Compound; Space group; Method; Remark; Magnetic moment [μB/atom]; experiment
GdScO3; Pnma; vdW-DF3-opt2; in its own antiferromagnetic order; 0.00; -
9R-BaRuO3; R-3m; optB88-vdW; in its own antiferromagnetic order; 0.00; BaRuO3 (3C cubic perovskite, Pm-3m): saturation moment per atom 0.16 μB
ZnMn2O4; I41/amd; LAK; in its own antiferromagnetic order; 0.00; -
perovskite NaOsO3; -; BLYP; in its own antiferromagnetic order; 0.00; -
alpha-chromium; -; r2SCANh; in its own antiferromagnetic order; 0.00; -
wolframite-type manganese molybdate; -; PBE+D3; "D3 may have made this false; in its own antiferromagnetic order"; 0.00; -
L21-Ni2TiAl; -; rVV10; -; 0.00; -
D022 TaPd3; -; PBE0; -; 0.00; -
TiBe12; I4/mmm; vdW-DF-cx; -; 0.00; -
EuF3 (europium(III) fluoride); Pnma; r2SCAN+D4; -; 1.50; -
rutile-type chromium dioxide; -; B3LYP; -; 0.67; saturation moment per atom 0.677 μB
modified-fluorite ruthenium dioxide; -; SCAN; in its own antiferromagnetic order; 0.00; -
K2FeGe3Se8; P21; PBE; in its own antiferromagnetic order; 0.00; -
cubic perovskite thallium manganese chloride; -; AM05; in its own antiferromagnetic order; 0.00; -
CeCo3B2; P6/mmm; BEEF-vdW; -; 0.00; -
Co2MnGe; Fm-3m; PBE0; in its own antiferromagnetic order; 0.00; saturation moment per atom 1.23 μB (Heusler)